Computed values

crystal  symmetry  system  method  remark  result  measured
Zr5Mn5Si6  P31m  -  MACE-MPA-0 (machine-learned potential)  -  shear modulus (VRH average) 55.70 GPa; Young's modulus (Voigt–Reuss–Hill average) 141.2 GPa; C11 175.8 GPa; C12 58.43 GPa; C13 70.57 GPa; C33 159.1 GPa  -
Ti4CN3  Pmmm  -2% biaxial strain in the (010) plane  LDA  -  largest C–ligand distance in the first coordination shell 2.115 angstrom; out-of-plane strain normal to (010) 1.024 %  -
CuIn2Al3O8  Cm  -  MACE-MPA-0 (machine-learned potential)  -  lowest Γ-point phonon frequency excluding acoustic modes (imaginary reported as negative) 58.96 cm-1  -
ZrSi₃O₈  Cmmm  -  PET-OMat-S (machine-learned potential)  -  average volume per atom 9.3 Å³/atom  -
Nb₂O₅  Pmmn  -  r2SCAN+rVV10  doubtful: it includes the strain energy of another functional's geometry  ΔEf -2.96 eV per atom  Nb2O5 (phase not stated): formation enthalpy -1903.3 kJ/mol
WB₄  Immm  +0.75% (001) biaxial strain  GGA-PBEsol  -  largest B–ligand distance in the first coordination shell 1.940 angstrom; out-of-plane strain normal to (001) -0.163 %  -
WSeTe  P3m1  -3.6% (0001) biaxial strain  PBE+rVV10L  -  strain energy per atom 38.40 meV per atom; mean in-plane stress σ∥ (positive = tensile) -7.821 GPa  -
Mo2SSe3  -  sheet, +1% uniaxial strain along a shortest lattice vector  SevenNet-0 (machine-learned potential)  without LO-TO splitting  highest Γ-point phonon frequency 384 cm-1  -
PdSn  Pnma  -  GGA-PBEsol  -  average volume per atom 19.0 Å³/atom  volume 18.74 Å³/atom (diffraction)
LiMn₂InTe₄  I4̄2m  -  GGA-PBE  -  ΔEf -0.38 eV per atom  -
Na₂PdC₂  P3̄m1  -1.2% (0001) biaxial strain  GGA-PBEsol  -  strain energy per atom 1.204 meV per atom; mean in-plane stress σ∥ (positive = tensile) -0.851 GPa  -
TiMo₂NbSi₄  Pmm2  -  r²SCAN  -  calculated band gap 0.00 eV  -
Cr3Si-type Nb₃Sb  -  uniaxial strain ε = +1% along [110]  GGA-PBE  -  average volume per atom 18.5 Å³/atom  unstrained Nb3Sb (Pm-3n): volume 18.24 Å³/atom (diffraction)
Zr₂VN₃  P3̄m1  -  PET-OMat-S (machine-learned potential)  -  lowest Γ-point phonon frequency excluding acoustic modes (imaginary reported as negative) 135.3 cm-1  -
HfZrO4  P21  +2.4% biaxial strain in the (010) plane  SevenNet-l3i5 (machine-learned potential)  -  average volume per atom 12.3 Å³/atom  -
B2 IrAl  Pm3̄m  -  BLYP  doubtful  electronic DOS in a window of about ±0.2 eV centered on the Fermi energy 0.311 states/eV per atom; ⟨vF⟩ 3.528 10⁵ m/s  -
zinc-blende GaSb  F-43m  on the lattice of GaBi  PET-OMAD-S (machine-learned potential)  -  B0 30 GPa  unstrained GaSb (F-43m): bulk modulus 56 GPa (polycrystal, 298 K)
GeCSi₄N₈  R3m  -  PET-OMAD-S (machine-learned potential)  -  average volume per atom 8.5 Å³/atom  -
Mg3GaAlO6  R3m  +1.5% uniaxial strain along [0001]  LDA  -  hole conductivity effective mass (directional harmonic mean) 2.563 m_0  -
Ru₃RhCo₂Al₆  Cmmm  -  PET-OMat-S (machine-learned potential)  -  lowest Γ-point phonon frequency excluding acoustic modes (imaginary reported as negative) 121.9 cm-1  -
W₂Re₂S₃Se₅  P3m1  -  optB88-vdW  -  electronic DOS in a window of about ±0.4 eV centered on the Fermi energy 0.501 states/eV per atom  -
ordered Hg₀.₂₅Zn₀.₇₅S  P4̄m2  +1.2% (001) biaxial strain  GGA-PBEsol  -  lowest Γ-point phonon frequency excluding acoustic modes (imaginary reported as negative) 34.45 cm-1  -
ordered Sc₀.₇₅Al₀.₂₅N  Cmmm  +0.8% (001) biaxial strain  GGA-PBEsol  -  unit-cell parameter a 6.224 angstrom; b-axis lattice constant 8.874 angstrom; lattice constant c 3.088 angstrom; D_calc 4.243 g/cm^3; average nearest-neighbor distance 2.175 angstrom; shortest bond length from Sc to its first coordination sphere 2.192 angstrom  -
Ba2TmCoTe5  Cmc21  -  GGA-PBE  -  ΔEf -1.36 eV per atom  -
W₄C₃  R3̄m  -  GGA-PBEsol  -  electronic DOS in a window of about ±0.2 eV centered on the Fermi energy 0.507 states/eV per atom  -
Mg₃Zn₃TeS₂Se₃  P31m  -  GGA-PBE  -  static dielectric constant ε0 9.2  -
NiAs-type CoS  -  -  MACE-MPA-0 (machine-learned potential)  -  average volume per atom 12.3 Å³/atom  volume 12.66 Å³/atom (diffraction)
In5GaTe6  -  sheet  GGA-PBE  -  calculated band gap 1.64 eV  -
RbBiO₂  R3̄m  -  PBE+D3(BJ)  -  average volume per atom 19.0 Å³/atom  -
LaGaO3  Imma  -  SevenNet-l3i5 (machine-learned potential)  -  total-energy difference E − E_Pm3̄m -55.73 meV per atom  -
Cr2VAs2I2  C2/m  +1% biaxial strain in the (001) plane  GGA-PBEsol  -  largest As–ligand distance in the first coordination shell 2.507 angstrom; out-of-plane strain normal to (001) -1.032 %  -
LaLuO₃  P3m1  at the lattice parameters of LaScO₃  GGA-PBE  doubtful  hole conductivity effective mass (directional harmonic mean) 1.149 m_0  -